DFT results

| crystal | symmetry | theory | remark | result | experimental value |
|---|---|---|---|---|---|
| KGe₂Cl₅ | I4/mcm, tetragonal | r²SCAN+rVV10 | - | net moment 0.00 μB per atom | - |
| RbNaFe2O4 | Pc | GGA-PBE | - | largest atomic moment 3.21 μB; magnetisation 0.00 T; lead of parallel spins over the best other order -628.1 meV per magnetic atom | - |
| Ba3FeOsO7 | Cm | r²SCAN+U | - | volume 17.6 Å³ per atom | - |
| Ru₂MnGe | P4/mmm, tetragonal | r²SCAN | the magnetic order is undecided | largest atomic moment 3.37 μB; magnetisation 0.68 T; size of the spin polarisation at Fermi level 48 %; lead of parallel spins over the best other order 4 meV per magnetic atom | Ru2MnGe (Fm-3m): ordered moment 3.8 μB (for Mn, neutron diffraction) |